Calculated properties

DFT-r2SCAN predicts that a random mixed crystal of SrY0.5In1.5O4 in Pnma has a cell volume per atom of 13.6 Å³ per atom.
DFT-r2SCAN gives a random mixed crystal of Gd2SnRuO7 in Fd-3m a cell volume per atom of 12.6 Å³ per atom.
r²SCAN+rVV10 gives RbTl2CuO2 in Pnnm a cell volume per atom of 23.2 Å³ per atom.
DFT-r2SCAN gives Sr3Fe2O8 in C2/m a cell volume per atom of 13.7 Å³ per atom.
DFT-r2SCAN gives Bi4O7 in P-1 a cell volume per atom of 15.6 Å³ per atom. Experiment gives Bi4O7 (P-1) a volume of 15.47 Å³/atom (diffraction).
DFT-r2SCAN gives CaAu3Ga in Pa-3 a cell volume per atom of 19.4 Å³ per atom. In the lab, CaAu3Ga (Pa-3) shows a volume of 18.77 Å³/atom (273 K, diffraction).
DFT-r2SCAN predicts that cubic Sc2O3 in Ia-3 has a cell volume per atom of 11.9 Å³ per atom. In experiments on it, the volume is 11.96 Å³/atom (diffraction).
r²SCAN+rVV10 predicts that a random mixed crystal of Zn0.371Hg0.629Te in F-43m has a cell volume per atom of 32.1 Å³ per atom.